DFT results

crystal & space group & system & functional & remark & result & experiment \\
\hline
Mg$_{4}$GaPb & R-3m & - & r²SCAN & - & atomic volume 24.4 Å³/atom & - \\
YbI2 & Pnma & - & HSE & - & calculated direct band gap 3.306 eV; direction-averaged hole mass m$_{h}$ (harmonic mean) 3.205 mₑ & - \\
L12 TiPd$_{3}$ & Pm-3m & - & GGA-PBEsol & - & formation enthalpy -0.67 eV per atom & TiPd3 (P63/mmc): formation enthalpy -260 kJ/mol, or -0.674 eV per atom \\
ordered Cd$_{0.625}$Hg$_{0.375}$S & P3m1 & (11-20)-plane biaxial strain: +1.6% & GGA-PBEsol & - & atomic volume 25.4 Å³/atom & - \\
AgInSe$_{2}$ (AISe) & P3m1 & - & GGA-PBEsol & - & average Fermi velocity 2.900 10⁵ m/s & - \\
InGeP & R3m & - & GGA-PBEsol & - & atomic volume 22.0 Å³/atom & - \\
SrPbHf$_{2}$O$_{6}$ & Imm2 & (100)-plane biaxial strain: -1.5% & r²SCAN & - & atomic volume 13.4 Å³/atom & - \\
Fe$_{2}$CoAlC & P4/mmm & - & PET-OMat-S (machine-learned potential) & without LO-TO splitting & ω$_{max}$(Γ) 677 cm-1 & - \\
Cd$_{2}$HgS$_{2}$Se & Imm2 & - & vdW-DF & - & formation enthalpy -0.62 eV per atom & - \\
SmZn5 & P6/mmm & - & r²SCAN & - & density of states within about 0.2 eV of the Fermi energy 1.101 states/eV per atom; spin polarisation near the Fermi level 68.14 %; highest spin magnetic moment among all atomic sites 5.323 Bohr magnetons & - \\
CrRuIrGa & R3m & [1-100] axis strained uniaxially by -1% & GGA-PBEsol & - & atomic volume 13.2 Å³/atom & - \\
RhTi$_{7}$ & Fm-3m & - & HSE & doubtful: the average over energy may be far from the value at the Fermi level itself, and can even change the other way & density of states within about 0.2 eV of the Fermi energy 1.152 states/eV per atom & - \\
ordered Sc$_{1.5}$In$_{0.5}$N & P6$_{3}$/mmc & - & PET-OMat-S (machine-learned potential) & - & formation enthalpy -1.49 eV per atom & - \\
K2SiS3 & C2/m & - & SG4 & - & formation enthalpy -1.08 eV per atom & - \\
CrFe2AuN & P4/mmm & - & GGA-PBEsol & - & net magnetization 1.21 Bohr magnetons per atom & - \\
Be$_{4}$MgTe$_{5}$ & I-4m2 & - & mBJ & - & electron effective mass m* 0.41 mₑ & - \\